With PBEsol, we obtain for orthorhombic hafnium vanadium titanium oxide (HfVTi₂O₈) (No. 35) a heat of formation of -3.05 eV/atom.
With PBE, we obtain for FePd6Au (P4/mmm) (+1.5% biaxial strain in the (110) plane) a mean atomic volume of 15.6 A^3/atom.
With PET-OMAD-S (machine-learned potential), we obtain for cubic cesium indium bismuth fluoride (Cs₂InBiF₆) (No. 225) a mean atomic volume of 22.5 A^3/atom.
With PBEsol, we obtain for IrCu3 (Cmmm) (at 8 GPa) an electronic density of states near the Fermi level (within about 0.2 eV) of 0.531 states/eV per atom and a Fermi velocity averaged over the Fermi surface of 5.229 10⁵ m/s.
With r²SCAN, we obtain for In3PAs2 (Imm2) a density of 5.278 g cm⁻³, an average nearest-neighbor distance ⟨d_NN⟩ of 2.589 Å, a unit-cell edge length a of 4.271 Å, a b-axis length of 12.81 Å, a unit-cell parameter c of 6.038 Å and an avg. NN distance at the In site (4 neighbors) of 2.616 Å.
Calculations on hexagonal lanthanum chromium germanide (LaCrGe₃) (No. 194) with MACE-MPA-0 (machine-learned potential) yield a mean atomic volume of 19.2 A^3/atom. When it is measured, the volume is 19.20 Å³/atom (295 K, diffraction).
With rev-vdW-DF2, we obtain for orthorhombic cupric oxide (No. 64) a density of 6.423 g cm⁻³, an average nearest-neighbor distance ⟨d_NN⟩ of 1.979 Å, a unit-cell edge length a of 3.915 Å, a b-axis length of 5.307 Å, a unit-cell parameter c of 7.919 Å and a shortest Cu–X distance (X any atom) of 1.979 Å. In experiments on CuO (tenorite, C2/c), the density is 6.509 g/cm³ (299 K, X-ray density).
Calculations on Zr3CoNi4Si4 (Pm) with PET-OMat-S (machine-learned potential) yield a lowest zone-centre optic mode frequency (negative when imaginary) of 81.70 cm⁻¹.
With PET-OMat-S+D3(BJ) (machine-learned potential), we obtain for WMoO4 (P-6m2) a mean atomic volume of 11.6 A^3/atom.
Calculations on rhombohedral scandium indium gallium nitride (Sc₂In₂GaN₅) (No. 160) (biaxially strained by +1% in the (0001) plane) with LDA yield a computed band gap of 0.93 eV.
With PBE, we obtain for GeBiSbTe4 (I-4m2) (at 0.5 GPa) a unit-cell edge length a of 6.161 Å, a unit-cell parameter c of 12.09 Å, a density of 6.612 g cm⁻³, an average nearest-neighbor distance ⟨d_NN⟩ of 3.035 Å, a min. Sb–1NN distance of 3.070 Å and a distance from Sb to its farthest first-shell neighbor of 3.083 Å.
Calculations on rhombohedral LaLuScAlO₆ (No. 146) with MACE-MPA-0 (machine-learned potential) yield a G_Hill of 62.12 GPa, a Hill Young's modulus E_H of 159.2 GPa, an elastic stiffness c11 of 262.1 GPa, an elastic stiffness c12 of 101.2 GPa, an elastic stiffness c13 of 58.99 GPa and an elastic stiffness c33 of 168.6 GPa.